DFT results

| formula | space group | system | measured | theory | remark | result |
|---|---|---|---|---|---|---|
| monoclinic TlFeS2 (thallium iron sulfide) | No. 12 | V_Fe^0, supercell size: 32 atoms | - | PBEsol+DMFT | - | largest lasting moment of a d shell in the paramagnet 2.551 μB; largest instantaneous moment of a d shell 2.838 μB |
| Mg4Pd5Au | P4/mmm | - | - | PBEsol | doubtful: the cell is unstable against strain in DFT | elastic constant C11 99.22 GPa; elastic constant C12 136.5 GPa; elastic constant C13 100.3 GPa; elastic constant C33 179.7 GPa; elastic constant C44 65.94 GPa |
| Pb3Se2Te | P2/m | neutral Se vacancy (site 3 of 3), 24-atom cell | - | r2SCAN | - | mean outward shift of the defect site's first shell of neighbours -0.100 Å; largest shift of a host atom 0.116 Å |
| Hg2Zn2SeTe3 | Pm | Cl substituting for Se (site 1 of 2), 1 in 4 | - | HSE06 | - | calculated gap between filled and empty levels 0.000 eV |
| Ag2Te3 | Immm | (001) surface, 14.9 Å film | - | r2SCAN+SOC | doubtful: it includes the strain energy of another functional's geometry | surface energy 0.21 J/m2 |
| Pd6ZnBi | P4/mmm | Sb substituting for Bi, 1 in 4 | - | HSE06 | - | density of states within about 0.4 eV of the Fermi level 0.497 states/eV per atom |
| CrRh3 | P63/mmc | Ni substituting for Cr, 25% Ni | - | PBEsol+DMFT | - | largest lasting moment of a d shell in the paramagnet 0.871 μB; largest instantaneous moment of a d shell 2.321 μB |
| CaPtF6 | R-3 | Cd substituting for Ca, 1 in 4 | - | r2SCAN+D3(BJ)-ATM | - | calculated widest gap near the Fermi level 2.873 eV; calculated gap between filled and empty levels 2.873 eV |
| trigonal ordered VSe1.75S0.25 | No. 156 | - | - | r2SCAN+D3(BJ) | doubtful: it includes the strain energy of another functional's geometry | energy of mixing from VSe2 and VS2 in the P-3m1 structure -4.267 meV/atom |
| orthorhombic In4GeS3 (100) surface | No. 59 | 8.3 Å thin film | - | PBEsol | - | surface energy 0.40 J/m2 |
| tetragonal intermetallic Au12CuIn3 | No. 123 | V_Au^0 (site 2 of 5), supercell size: 32 atoms, reference: pure elements | - | PET-OMat-S (machine-learned potential) | - | formation energy 0.09 eV |
| orthorhombic intermetallic NiAg2Cu5 | No. 47 | Li_Cu (next to 2 Ag and 10 Cu), 1 of 20 replaced | - | HSE06 | - | substitution energy -0.36 eV |
| fluorite-type plutonium(II) hydride | - | W_Pu, 1 of 8 replaced | - | HSE12 | not the ground state | density of states within about 0.4 eV of the Fermi level 0.184 states/eV per atom; spin polarisation near the Fermi level 4.15 %; net spin moment of the cell 38.54 μB; largest spin moment on one atom 4.434 μB |
| NbTe4 | P4/mcc | - | volume = 27.67 Å³/atom (diffraction) | AM05 | - | volume 29.7 Å³/atom |
| monoclinic ordered ZrS1.75Se0.25 | No. 8 | 2D sheet, 2-layer | - | LDA | - | cleavage energy 0.32 J/m2 |
| InGaSTe | P-6m2 | neutral O interstitial, 32-atom cell, from the pure elements | - | MS0 | doubtful: it includes the strain energy of another functional's geometry | formation energy -1.02 eV |
| trigonal TiSnS4 (titanium tin sulfide) | No. 164 | Al_Ti, x_Al = 12.5% | - | r2SCAN+D3(BJ) | - | largest spin moment on one atom 0.102 μB |
| trigonal BaRhTeO6 (11-20) surface | No. 149 | 7.8 Å thin film | - | HISS | doubtful: this k-mesh is coarse for a metal | work function 5.67 eV |
| orthorhombic SnPbCd8Se2Te8 | No. 65 | - | - | PBEsol | - | density of states within about 0.4 eV of the Fermi level 0.324 states/eV per atom; energy of mixing from SnCd4SeTe4 and PbCd4SeTe4 in the I4/mmm structure 0.070 meV/atom |
| monoclinic InGaSe3 (indium gallium selenide) | No. 12 | V_Se^0 (4-fold site), supercell size: 30 atoms, reference: pure elements | - | rVV10 | - | formation energy 1.57 eV |
| intermetallic ZrGa2Al3 | - | (001) surface slab, approximately 12 Å thick, indexed in the unit cell of the ordered structure | - | LDA | - | work function 4.09 eV |
| cubic intermetallic Au2Al (110) surface | No. 225 | 4.2 Å thin film | - | r2SCAN | doubtful | work function 4.70 eV |
| hexagonal intermetallic BaPd2Al3 | No. 191 | Ni_Pd, 1 of 12 replaced | - | PBEsol | - | substitution energy 0.92 eV |
| cubic Li3SrNb4O12 (lithium strontium niobium oxide) | No. 204 | P_O, 1 of 24 replaced | - | PBEsol | - | density of states within about 0.4 eV of the Fermi level 0.106 states/eV per atom |
| MgHg2S3 | Cmc21 | - | - | SCAN0 | - | calculated band gap 2.46 eV |
| TaW2MoS8 | Cm | As substituting for S (site 1 of 8), 1 in 32 | - | rVV10 | doubtful: it relaxed to a cell whose proportions differ from the given one's by over 8% | density of states within about 0.4 eV of the Fermi level 0.389 states/eV per atom |
| rhombohedral intermetallic Mn4Co3 | No. 148 | Cd_Mn (next to 6 Co and 2 Mn), 1 of 16 replaced | - | mBEEF | - | density of states within about 0.4 eV of the Fermi level 0.893 states/eV per atom; spin polarisation near the Fermi level 14.70 %; net spin moment of the cell 66.08 μB; largest spin moment on one atom 3.740 μB |
| tetragonal intermetallic LaSc5Zn4 (101) surface | No. 123 | 6.5 Å thin film | - | PET-OMAD-S (machine-learned potential) | - | surface energy 1.34 J/m2 |
| tetragonal intermetallic Co2Ni (110) surface | No. 139 | 6.9 Å thin film | - | PBEsol | - | surface energy 2.85 J/m2 |
| monoclinic K2Li2HfSe4 (potassium lithium hafnium selenide) | No. 12 | V_K^0, supercell size: 27 atoms, reference: pure elements | - | PET-MAD-S 1.6 (machine-learned potential) | - | formation energy 2.75 eV |
| hexagonal intermetallic Cu3Sn | No. 194 | Re_Cu, 1 of 18 replaced | - | HSE06 | - | substitution energy 2.06 eV |
| Ca3YZr2N6 (calcium yttrium zirconium nitride) | - | (010) surface slab, thickness ≈ 10 Å, indexed as {11-20} in the underlying hexagonal cell, Mg substituted for the outermost Ca | - | HSE06 | - | calculated band gap 0.00 eV |